Computed values

1. 1T-HfSe2 [P-3m1]: r2SCAN+rVV10 cell volume per atom 25.2 Å3/atom
2. Al₆P₂As₃Sb [Cm], +1.6% axial strain in the [001] direction: DFT (PBE) lowest zone-centre optic mode frequency (negative when imaginary) 75.93 cm^-1
3. HgCdO₂ [R3m], in the HgZnO₂ lattice: SevenNet-l3i5 (machine-learned potential) lowest zone-centre optic mode frequency (negative when imaginary) -53.63 cm^-1
4. GaSb [R3̄m]: DFT (PBEsol) cell volume per atom 28.8 Å3/atom
5. CaHgOS [P6₃mc], under biaxial strain of -0.8% in the (0001) plane: HSE06@PBE theoretical electronic band gap 1.75 eV
6. In3Ga2As5 [Cm], -3% biaxial strain in the (100) plane: DFT-LDA cell volume per atom 24.6 Å3/atom
7. GeSiC₂ [P3m1], under biaxial strain of -1% in the (0001) plane: WC theoretical electronic band gap 1.56 eV
8. Hg₅S₃SeTe [R3m], under biaxial strain of -1.5% in the (0001) plane: Stillinger-Weber (force field) cell volume per atom 26.7 Å3/atom
9. Ta₂NbSi₆ [C222], under biaxial strain of +2.4% in the (001) plane: DFT (PBE) lattice constant a 4.922 Å, b 8.529 Å, cell length c 6.549 Å, ρ_calc 7.529 g/cm3, mean nearest-neighbor separation 2.585 Å, smallest first-neighbour distance of niobium 2.621 Å
10. Ti₅Nb [Pmm2]: DFT (PBE) average DOS within approximately ±0.2 eV of the Fermi level 1.195 states/eV per atom
11. Sr2HfZrO6 [I4/m], -0.8% biaxial strain in the (001) plane: DFT (PBEsol) lattice constant a 5.680 Å, cell length c 8.325 Å, ρ_calc 6.689 g/cm3, mean nearest-neighbor separation 2.166 Å, smallest first-neighbour distance of zirconium 2.075 Å, longest Zr bond length in the first coordination shell 2.092 Å
12. SrInGe [Pnma], +1% uniaxial strain along [100]: DFT (PBEsol) average DOS within approximately ±0.4 eV of the Fermi level 0.347 states/eV per atom, strain energy per atom 0.481 meV atom⁻¹, uniaxial stress σ (positive in tension) 0.738 GPa
13. Mn₃GeC [Pm3̄m]: DFT (PBE) cell volume per atom 10.9 Å3/atom; vs experiment: Mn3GeC (I4/mcm): volume 11.68 Å³/atom (diffraction)
14. ReSSe [R3m]: rev-vdW-DF2 ΔHf -0.26 eV/atom
15. spinel Co₂SiO₄, under biaxial strain of +1.6% in the (110) plane: DFT (PBEsol) average DOS within approximately ±0.4 eV of the Fermi level 0.559 states/eV per atom, spin polarization near EF -99.33 %, largest local magnetic moment (spin contribution) 2.540 μ_B, strain energy per atom 4.907 meV atom⁻¹, mean in-plane normal stress in the tension-positive convention 5.231 GPa; vs experiment: unstrained Co2SiO4 (Pnma): ordered moment 3.9 μB (for Co, 4.2 K, Co1 (4a) site, neutron diffraction)
16. Al4As3Sb [Cm], -0.5% biaxial strain in the (010) plane: DFT (PBE) hole eff. mass (directional harmonic avg.) 0.218 mₑ, strain energy per atom 0.541 meV atom⁻¹, mean in-plane normal stress in the tension-positive convention -0.662 GPa